Calculated properties

CuNi3Pt2 (C2/m) by HSE06 -> density of states within about 0.4 eV of the Fermi level 0.331 states/eV per atom, spin polarisation near the Fermi level -8.89 %, largest spin moment on one atom 1.184 μB, energy of mixing from NiPt and NiCu in the R-3m structure -28.37 meV/atom
AlB3P4 (Cm), biaxial ε_∥ = +0.8%, (010) plane by PBEsol -> calculated band gap 0.22 eV
Al5PtTiW (Pmm2) by mBEEF (remark: doubtful: it includes the strain energy of another functional's geometry) -> formation energy -0.47 eV/atom
alpha-GaN, biaxial ε_∥ = +3%, (11-20) plane by WC -> calculated band gap 1.34 eV [measured: unstrained GaN (P63mc): band gap 3.4 eV (bulk)]
Rb2CaCl2I2 (I4/mmm), +2% biaxial strain in the (001) plane by LDA -> energy relative to the unstrained cell 4.694 meV/atom, mean in-plane stress, positive in tension 1.083 GPa
BrClH2Na4O2 (Pm), ε_[010] = -2%, uniaxial by HSE06 -> volume 16.2 Å³/atom
AgSn2 (Fm-3m), biaxial ε_∥ = -1.6%, (111) plane by PET-OMAD-S (machine-learned potential) -> energy relative to the unstrained cell -0.111 meV/atom, mean in-plane stress, positive in tension -0.172 GPa
Mg3YZn4 (P4/mmm) by LDA (remark: doubtful: it includes the strain energy of another functional's geometry) -> formation energy -0.11 eV/atom
MgO2Zn (P63mc), at 6 gigapascals by r2SCAN -> lattice constant a 3.196 Å, lattice constant c 10.29 Å, density 4.440 g/cm³, mean distance to the nearest neighbour 1.943 Å, shortest distance from O to its first shell of neighbours 1.936 Å, longest distance from O to its first shell of neighbours 1.959 Å
AgHgO4P (Pc) by r2SCAN -> volume 15.6 Å³/atom
In5N6Sc (P3m1) by r²SCANh -> calculated smallest direct gap 1.129 eV
InKSi (P-6m2) by r2SCAN -> density 3.196 g/cm³, mean distance to the nearest neighbour 2.970 Å, lattice constant a 4.455 Å, lattice constant c 5.501 Å, mean distance from the In site to its 3 nearest neighbours 2.572 Å
In2OSi (I-42d) by r2SCAN -> volume 21.2 Å³/atom
rock-salt OSr by LDA (remark: without LO-TO splitting) -> highest zone-center phonon 218 cm-1 [measured: highest zone-centre phonon 224 cm⁻¹]
HfP3Y2 (I4/mmm) by PBEsol -> lowest optical phonon at the zone centre (negative if imaginary) 88.28 cm⁻¹, resistivity from phonons at 300 K (in the basal plane) 22.54 μΩ cm, resistivity from phonons at 300 K (along c) 16.15 μΩ cm, electron-phonon coupling constant λ 0.323, electrons' mean free path at 300 K 10.72 nm
CaSn2 (Cmcm) by HISS -> volume 27.5 Å³/atom
Pd3PtS4 (Fmmm) by PBEsol -> shear modulus (Hill average) 23.24 GPa, Young's modulus (Hill average) 65.56 GPa, highest zone-centre vibration of the computed cell 431.7 cm⁻¹, energy of mixing from PtS and PdS in the P42/mmc structure -0.825 meV/atom, Poisson's ratio (Hill average) 0.411, longitudinal speed of sound in a polycrystal 4.595 km/s
AsB4P2Sb (R3m) by r2SCAN -> hole mass (harmonic mean over directions) 0.279 m_e
AlBNP (Pmm2), biaxial ε_∥ = -1%, (010) plane by HSE06 -> lowest optical phonon at the zone centre (negative if imaginary) 285.5 cm⁻¹
MoNiO3 (R-3), biaxial ε_∥ = -1%, (0001) plane by PET-OMat-S (machine-learned potential) (remark: doubtful: it relaxed to a cell whose proportions differ from the given one's by over 8%; without LO-TO splitting) -> highest zone-center phonon 609 cm-1
AgAu2Zn (P4/mmm), at 6 gigapascals by BLYP (remark: doubtful: the pseudopotential, basis or grid may have caused an error) -> lowest optical phonon at the zone centre (negative if imaginary) 70.60 cm⁻¹
Li2CdSiSe2Te2 (C2) by PBEsol (remark: without LO-TO splitting) -> highest zone-center phonon 419 cm-1
As2CuSb (I-42d) by MACE-MPA-0 (machine-learned potential) -> formation energy 0.04 eV/atom
CrN3TiW (P3m1) by TM -> density of states within about 0.2 eV of the Fermi level 0.428 states/eV per atom
CdMgTe2 (P-4m2), biaxial ε_∥ = +2.4%, (001) plane by AM05 -> calculated band gap 1.32 eV
HgMg3Se4 (Pm-3m) by HSE06 -> density of states within about 0.4 eV of the Fermi level 0.084 states/eV per atom, shear modulus (Hill average) 36.88 GPa, Young's modulus (Hill average) 93.63 GPa, highest zone-centre vibration of the computed cell 187.6 cm⁻¹, energy of mixing from MgSe and HgSe in the Fm-3m structure 30.15 meV/atom, Poisson's ratio (Hill average) 0.270
LaS2Sc (P4/mmm) by MACE-MPA-0 (machine-learned potential) -> formation energy -1.87 eV/atom
O6Pb3Sn (R-3), at 1.5 gigapascals by HSE06 -> change in volume -1.196 %
Li2LaInO4 (I-42m) by r2SCAN -> calculated smallest direct gap 3.746 eV
In4SbP3 (Cm) by PBEsol -> volume 27.5 Å³/atom
wurtzite BeO (P63mc), +1% biaxial strain in the (10-10) plane by r²SCAN+D3(BJ) -> volume 6.9 Å³/atom [measured: unstrained BeO (P63mc): volume 6.90 Å³/atom (diffraction)]
CaGeIn4O8 (R3m) by HISS -> calculated band gap 2.36 eV